DFT results

Compound; Space group; experiment; Method; Heat of formation [eV per atom]
TaNb3Se2; C2/m; -; r2SCAN meta-GGA; -0.60
TaFeGe; P-62m, #189; -; r2SCAN meta-GGA; -0.27
PbPtTe; P213, #198; -; r2SCAN meta-GGA; -0.42
CuAl2AsSe2; I-4m2; -; r2SCAN meta-GGA; -0.70
BiSiSe3; P-31m; -; HSE06+D3; -0.46
Sr2Co2O5; Cc, #9; -; r2SCAN meta-GGA; -2.10
Cu2InS3; Fdd2, #43; -; r2SCAN meta-GGA; -0.54
Ho3CoO6; Cmc21; -; r²SCAN+U; -3.31
Tl2GeSe3; P-1; -; r2SCAN meta-GGA; -0.45
Ni3PdSn4; P21/m, #11; -; r2SCAN meta-GGA; -0.27
Sc2PtSi; Amm2, #38; -; DFT-LDA; -1.07
RbTaO3; R-3, #148; -; HSE06 hybrid DFT; -2.69
ordered Mg0.5Hg0.25Zn0.25Se; I-42m, #121; -; r2SCAN meta-GGA; -1.00
Mn5Si3-type Y5Si3; -; -; r2SCAN meta-GGA; -0.78
rock-salt ScBi; Fm-3m, #225; -; r2SCAN meta-GGA; -0.84
Ni6Zn5Ga; P2/m, #10; -; r2SCAN meta-GGA; -0.29
ScGaO3; C2/m, #12; -; r2SCAN meta-GGA; -2.97
MgIn14SnO24; P-1, #2; -; r2SCAN meta-GGA; -1.90
Y6In2N; Fm-3m, #225; -; r2SCAN meta-GGA; -0.76
ordered AgAlTe1.5S0.5; C2, #5; -; HSE06+D3; -0.49
KTlGeTe5; I4/mcm; -; r²SCAN+rVV10; -0.37
Sc3CrO6; R-3, #148; -; r²SCAN+U; -3.56
Ba3Si6O9N4; P3, #143; -; r2SCAN meta-GGA; -2.64
orthorhombic LaFeO3; -; formation enthalpy -1374 kJ/mol (298 K); r²SCANh; -2.88